Computed values

SnPb2Se2Te (Imm2) / GGA-PBEsol / cell length a 4.354 Å / lattice parameter b 6.196 Å / unit-cell parameter c 13.08 Å / crystal density 7.703 g/cm^3 / nearest-neighbor distance averaged over all atoms 3.029 Å
MnPb4S2Te3 (C2/m), +2% isotropic strain within the (001) plane / GGA-PBEsol / cell length a 13.75 Å / lattice parameter b 6.264 Å / unit-cell parameter c 9.547 Å / crystal density 7.589 g/cm^3 / nearest-neighbor distance averaged over all atoms 2.796 Å / shortest Mn–X distance (X in the first shell) 2.558 Å
TaBiSr2O6 (Amm2), P = 1.5 GPa / GGA-PBEsol / cell length a 8.106 Å / lattice parameter b 6.169 Å / crystal density 6.862 g/cm^3 / nearest-neighbor distance averaged over all atoms 2.076 Å / shortest Bi–X distance (X in the first shell) 2.205 Å / ΔV/V -3.365 %
NbLaBa2O6 (C2/m), -1.5% isotropic strain within the (010) plane / r²SCAN / cell length a 10.37 Å / lattice parameter b 6.171 Å / unit-cell parameter c 6.075 Å / crystal density 6.295 g/cm^3 / nearest-neighbor distance averaged over all atoms 2.161 Å / shortest La–X distance (X in the first shell) 2.349 Å
Mn2Cu2AsSb (P4mm) / GGA-PBEsol (remark: not the ground state) / cell length a 3.797 Å / unit-cell parameter c 6.320 Å / crystal density 7.904 g/cm^3 / nearest-neighbor distance averaged over all atoms 2.543 Å
Si2CGe (P-4m2) / GGA-PBE / cell length a 3.450 Å / unit-cell parameter c 5.135 Å / crystal density 3.825 g/cm^3 / nearest-neighbor distance averaged over all atoms 2.079 Å
CuPt-ordered In0.5Ga0.5P, +0.75% isotropic strain within the (0001) plane / GGA-PBE / cell length a 4.083 Å / unit-cell parameter c 19.86 Å / crystal density 4.282 g/cm^3 / nearest-neighbor distance averaged over all atoms 2.440 Å / shortest In–X distance (X in the first shell) 2.535 Å / maximum first-shell bond length around indium 2.577 Å
stannite CZGeSe (I-42m) / GGA-PBEsol / cell length a 5.562 Å / unit-cell parameter c 11.10 Å / crystal density 5.620 g/cm^3 / nearest-neighbor distance averaged over all atoms 2.389 Å / shortest Ge–X distance (X in the first shell) 2.422 Å / maximum first-shell bond length around germanium 2.422 Å; vs experiment: a = 5.611, c = 11.051 Å (295 K, X-ray powder diffraction), density 5.549 g/cm³ (stannite, 300 K, X-ray)
TiMg2GeO6 (R3), uniaxial strain ε = -1.6% along [0001] / GGA-PBEsol / cell length a 5.032 Å / unit-cell parameter c 13.54 Å / crystal density 4.446 g/cm^3 / nearest-neighbor distance averaged over all atoms 1.901 Å / shortest Ge–X distance (X in the first shell) 1.852 Å / maximum first-shell bond length around germanium 1.988 Å
double perovskite Cs2AgInBr6 (Fm-3m), at 6 GPa / GGA-PBEsol / cell length a 10.41 Å / crystal density 5.695 g/cm^3 / nearest-neighbor distance averaged over all atoms 2.815 Å / shortest Cs–X distance (X in the first shell) 3.681 Å / maximum first-shell bond length around cesium 3.681 Å / ΔV/V -13.19 %; vs experiment: Cs2AgInBr6 (cubic double perovskite, Fm-3m) at ambient pressure: a = 11 Å (powder, XRD)
Zn2CdMgS4 (P3m1), uniaxial strain ε = +3% along [0001] / GGA-PBEsol / cell length a 3.879 Å / unit-cell parameter c 13.27 Å / crystal density 3.799 g/cm^3 / nearest-neighbor distance averaged over all atoms 2.376 Å / shortest S–X distance (X in the first shell) 2.337 Å / maximum first-shell bond length around sulfur 2.538 Å
AlGaInP3 (P3m1) / GGA-PBEsol / cell length a 3.952 Å / unit-cell parameter c 9.725 Å / crystal density 3.843 g/cm^3 / nearest-neighbor distance averaged over all atoms 2.387 Å
NbTiSi2 (Pmmm) / DFT-LDA / cell length a 3.520 Å / lattice parameter b 3.740 Å / unit-cell parameter c 4.428 Å / crystal density 5.611 g/cm^3 / nearest-neighbor distance averaged over all atoms 2.568 Å / shortest Nb–X distance (X in the first shell) 2.568 Å
W2Ta3C5 (I4/mmm), -0.8% isotropic strain within the (001) plane / GGA-PBE / cell length a 3.112 Å / unit-cell parameter c 22.31 Å / crystal density 14.92 g/cm^3 / nearest-neighbor distance averaged over all atoms 2.200 Å / shortest W–X distance (X in the first shell) 2.201 Å / maximum first-shell bond length around tungsten 2.247 Å
Cu3Al3N2F6 (P-4m2), at 2 GPa / GGA-PBE / cell length a 3.927 Å / unit-cell parameter c 9.654 Å / crystal density 4.614 g/cm^3 / nearest-neighbor distance averaged over all atoms 1.955 Å / shortest Cu–X distance (X in the first shell) 2.117 Å / maximum first-shell bond length around copper 2.182 Å
ordered GaAs0.875P0.125 (P3m1), -0.8% isotropic strain within the (0001) plane / GGA-PBEsol / cell length a 3.937 Å / unit-cell parameter c 26.24 Å / crystal density 5.247 g/cm^3 / nearest-neighbor distance averaged over all atoms 2.417 Å / shortest Ga–X distance (X in the first shell) 2.367 Å / maximum first-shell bond length around gallium 2.458 Å